First-principles data

When orthorhombic CrI₂ is calculated with r2SCAN+rVV10, the maximum on-site magnetic moment is 3.68 Bohr magnetons, the magnetization is 0.00 T and the E(lowest non-FM order) − E(FM) is -9 meV per magnetic atom. Experimentally, CrI2 (Cmc21) has an ordered moment of 2.95 μB (for Cr, 8 K, time-of-flight neutron powder diffraction).
We ran r2SCAN+U on monoclinic Cr₂CsF₆ (C2/m) and found that its ρ is 4.04 g cm⁻³ and its formation energy with respect to competing phases is -2 meV per atom.
When orthorhombic GeLiMn₂ (Cmcm) (transition: Néel) is calculated with PBE linear response, the Weiss temperature from linear-response exchange parameters is -420 K, the magnon bandwidth from linear-response theory is 200 meV and the magnon velocity from linear response is 57.8 km/s.
When RaSrI4 (I41/amd) is calculated with HSEsol, the calculated band gap is 4.13 eV.
We ran r2SCAN+U on monoclinic LiMn₃O₆ (P2/m) and found that its volume is 10.5 A^3/atom.
When rhombohedral Li₂O₈Rh₃Y (R3̄m) is calculated with DFT (r2SCAN), the enthalpy of formation is -1.71 eV atom⁻¹.
We ran PBE0 on HeSiO2 (I-42d) and found that its calculated Eg (direct) is 9.58 eV and its ρ is 2.11 g cm⁻³.
When hexagonal AgLa₃S₇Sn (P6₃) is calculated with hybrid DFT (HSE06), the enthalpy of formation is -1.69 eV atom⁻¹.
When cubic BeF₄O₄P₂ (I2₁3) is calculated with r2SCAN+rVV10, the volume is 17.7 A^3/atom.
When trigonal Be₅Ni₃Si (P3m1) is calculated with DFT (PBE), the shear modulus μ is 69 GPa and the Young's modulus is 182 GPa.
We ran hybrid DFT (HSE06) on cubic Ba₂Li₂O₃ (I2₁3) and found that its calculated band gap is 3.21 eV.
We ran DFT (PBE) on Ti4As3 (I-43d) and found that its net magnetization is 0.00 μB/atom.